DFT results

CuO2F6 (P-1), at 1 GPa by HSE06+D3(BJ) => calculated energy gap 2.53 eV
B3 beryllium sulphide, +2% equibiaxial strain in (110), other strain components zero by DFT (PBEsol) => calculated energy gap 2.89 eV; vs measured: unstrained BeS (F-43m): band gap 5.5 eV
hexagonal diamond (carbon), starting from the lonsdaleite prototype by M06-HF => calculated energy gap 9.06 eV; vs measured: C (adamantine): band gap 5.6 eV (300 K)
boron monoselenide (R-3m), (0001) in-plane biaxial strain of -0.8% by DD-r²SCANH (remark: doubtful: the cell may not be fully relaxed) => calculated energy gap 2.90 eV
ScAl2F9 (P-3m1) by DFT-LDA => calculated energy gap 6.63 eV
TaMnCoAl (F-43m), at 3 GPa by HSE06 hybrid DFT => calculated energy gap 1.50 eV
La2GaSi (Pmc2_1) by r2SCAN meta-GGA => calculated energy gap 0.00 eV
Ga5N3P2 (R3m) by DFT (PBEsol) => calculated energy gap 0.00 eV
ScInSSe (R3m) by HSEsol => calculated energy gap 0.41 eV
In3Ga2As2Sb3 (R3m) by r2SCAN meta-GGA => calculated energy gap 0.00 eV
KNaAl2Si2 (P4mm) by HSE12 => calculated energy gap 0.00 eV
La6As2Se3S (C2) by r²SCAN+D4+SOC => calculated energy gap 0.00 eV
WNi2Al3 (P4/mmm) by HSE03+SOC => calculated energy gap 0.00 eV
HfZr2RuN4 (P-6m2), constrained to the HfZr2TiN4 lattice by HSE06 hybrid DFT => calculated energy gap 0.00 eV
Sc2O (I4_1/amd) by HSE12s => calculated energy gap 0.00 eV
MgCaPt2Al2 (P-3m1) by HSE12s+SOC => calculated energy gap 0.00 eV
Hf4Cr (I4/m), on the lattice of Ta4Cr by HSEsol => calculated energy gap 0.00 eV
TiCrC (P4/nmm) by DFT (PBEsol) => calculated energy gap 0.00 eV
Y2ScInN4 (P4mm) by HSE06 hybrid DFT => calculated energy gap 1.46 eV
TaWS2Se2 (P3m1), +3% biaxial strain in the (0001) plane by DFT-LDA => calculated energy gap 0.00 eV
Cs3KRb2Au3F3 (Cm) by CAM-B3LYP => calculated energy gap 3.99 eV
Pb2Cd2S3Te (R3m) by revTPSS => calculated energy gap 0.79 eV
TiIrSi2 (Pmc2_1) by DFT (PBEsol) => calculated energy gap 0.00 eV
NbRu3 (I4/mmm) by HSE06 hybrid DFT => calculated energy gap 0.00 eV; vs measured: NbRu3 (phase not stated): band gap 0 eV (a metal, no gap)
BaSrGeSe4 (Pm) by r²SCANh => calculated energy gap 2.36 eV
cinnabar (HgS) (P3221), +1.5% uniaxial strain along [0001], other dimensions held by HSE06+D3(BJ) => calculated energy gap 2.32 eV; vs measured: unstrained HgS (P3221): band gap 2.0 eV
Na3ZnF6 (R3), constrained to the Na3HgF6 lattice by r²SCAN+SOC => calculated energy gap 0.00 eV
alpha-oxygen (C2/m), at 1.5 GPa by r²SCAN+D3(BJ) => calculated energy gap 2.35 eV
InGaSb2 (P-4m2), [110]–[001] shear strain: +3.6% by r2SCAN meta-GGA => calculated energy gap 0.00 eV; vs measured: unstrained Ga0.5In0.5Sb (alloy, F-43m): band gap 0.43 eV
AgMnO2 (C2/m), +2% equibiaxial strain in (100), other strain components zero by DFT-LDA (remark: not the ground state) => calculated energy gap 0.00 eV; vs measured: unstrained AgMnO2 (C2/m): band gap 1.43 eV (powder, indirect optical transition)
ScZn2BiO6 (R3) by DD-RSH-CAM => calculated energy gap 4.04 eV
normal spinel magnesium aluminum oxide by PBEsol+D3(BJ) => calculated energy gap 5.29 eV